DFT results

The neutral P vacancy (site 4 of 4) in indium aluminum phosphide (InAl2P3) [Pmm2] (24-atom simulation cell) was studied in r2SCAN (remark: doubtful), where its net spin moment of the cell equals 0.494 μB and its largest spin moment on one atom equals 0.030 μB.
Within PBE, tin germanide (SnGe) [P3m1] is found to have a density of states within about 0.4 eV of the Fermi level of 0.146 states/eV per atom.
sodium lithium gallium sulfide (NaLi3Ga4S8) [P-4] was studied in PBEsol, where its energy of formation equals -1.00 eV per atom.
Substitutional Ga on the Si site in CGeSi2 [P-4m2] (12.5% Ga doping) was studied in PBE, where its lattice constant c equals 5.296 Å, its mean distance from the doped site to its 2 nearest neighbours equals 2.134 Å and its change in volume per atom equals 0.323 %.
A sheet of HfSnS2Se2 [Pm] (2 layers) was studied in LDA, where its cleavage energy equals 0.26 J/m².
Within PBE0@PBE, indium gallium selenide (InGaSe2) [R3m] is found to have a theoretical smallest direct gap of 1.524 eV.
Experiment gives Ba2CoH6O6 (P21/c) a = 6.085 Å (298 K, diffraction, on the paper's own axes). Ba2CoH6O6 [P21/c] was studied in PBE, where its lattice constant a equals 5.973 Å, its lattice constant b equals 6.509 Å and its lattice constant c equals 10.30 Å.
Within PBE+D3(BJ), S6SeSn4Te [Cm] (remark: doubtful: it includes the strain energy of another functional's geometry) is found to have an energy of mixing from Sn2S3Se and Sn2S3Te in the Ima2 structure of 0.830 meV/atom.
Experiment gives undoped AlN (P63mc) a band gap of 6.28 eV. Within PBEsol, substitutional O on the N site in aluminum nitride (AlN) (12.5% O doping) is found to have a theoretical widest gap near the Fermi level of 3.375 eV and a theoretical gap between filled and empty levels of 0.000 eV.
The (100) surface of PtNi3 [C2/m] (12.7 Å film) was studied in PBE, where its density of states within about 0.2 eV of the Fermi level equals 1.661 states/eV per atom, its spin polarisation near the Fermi level equals -77.20 % and its largest spin moment on one atom equals 0.784 μB.
Substitutional Ga on the Al site in indium aluminum nitride (In3AlN4) [Pm] (1/4 substitution) was studied in HSE06@PBE, where its theoretical widest gap near the Fermi level equals 1.248 eV and its theoretical gap between filled and empty levels equals 1.248 eV.
Within LAK, a film with its surfaces parallel to the (11-20) planes of CFO3RbSr (approximately 8 Å thick, with S on the outermost O sites) is found to have a theoretical band gap of 3.48 eV.